compound, symmetry, system, measured, method, remark, maximum zone-center phonon frequency (no LO-TO splitting) [cm^-1]
Fr2RbH3, I4/mmm, -1% biaxial strain in the (100) plane, -, DFT-r2SCAN, without LO-TO splitting, 653
Ca2Mg2AsS2Cl, Imm2, -, -, DFT-PBEsol, without LO-TO splitting, 307
Nb₆Cu₃Ag, Amm2, under biaxial strain of -2.25% in the (010) plane, -, DFT-r2SCAN, without LO-TO splitting, 263
W₃VCN, Imm2, under biaxial strain of -3% in the (010) plane, -, DFT-r2SCAN, without LO-TO splitting, 823
vanadium monophosphide, I4₁md, -, -, BEEF-vdW, without LO-TO splitting, 399
LiCu₂BiS₄, I4̄2m, "biaxially strained by +1.5% in the (001) plane, cell otherwise fixed", -, DFT-PBEsol, without LO-TO splitting, 380
ordered Ba₀.₅Sr₀.₅Te, P4/mmm, -, -, DFT-PBEsol, without LO-TO splitting, 120
ScZrRh₂, Fm3̄m, -, -, DFT (LDA), without LO-TO splitting, 249
hexagonal zirconium(II) oxide, -, "[0001], [11̄00] shear strain component = +1.8%", -, DFT-HSE06, without LO-TO splitting, 537
NbPd2Al, P4/mmm, -, -, SevenNet-0 (machine-learned potential), without LO-TO splitting, 194
scandium(III) iodide, R3̄, under biaxial strain of -3% in the (0001) plane, -, DFT (LDA), without LO-TO splitting, 276
Mg₃Zn₄Se₇, R3, -, -, DFT-PBEsol, without LO-TO splitting, 293
MgYIr2Ga2, P-3m1, +1% biaxial strain in the (0001) plane, -, DFT-HSE06, without LO-TO splitting, 301
MgRhF6, R-3, -, -, DFT-PBEsol, without LO-TO splitting, 623
Ta2GeSi3, C2, -, -, MACE-MPA-0 (machine-learned potential), without LO-TO splitting, 331
epsilon-diindium trisulfide, -, at 4 GPa, "In2S3 (tetragonal defect spinel, I41/amd) at ambient pressure: highest zone-centre phonon 367 cm⁻¹ (Raman scattering)", DFT-PBEsol, without LO-TO splitting, 362
stannite-type Cu₂HgSnS₄, -, -, -, DFT-r2SCAN, without LO-TO splitting, 343
NbVMo₂, Imm2, -, -, PET-OMAD-S (machine-learned potential), without LO-TO splitting, 274
YSeO, Cmce, -, -, DFT-HSE06, without LO-TO splitting, 543
MnV₄W, F4̄3m, -, -, DFT-PBEsol, without LO-TO splitting, 449
NaTaO₂, P6₃/mmc, -, -, DFT-PBEsol, without LO-TO splitting, 660
Mg₃Au₂Ag₃, P6̄2m, -, -, DFT-PBEsol, without LO-TO splitting, 289
VRu, Cmmm, -, -, DFT-r2SCAN, without LO-TO splitting, 270
SnGeSiO6, P312, "-4.5% biaxial strain in the (0001) plane, other dimensions held", -, SevenNet-l3i5 (machine-learned potential), without LO-TO splitting, 835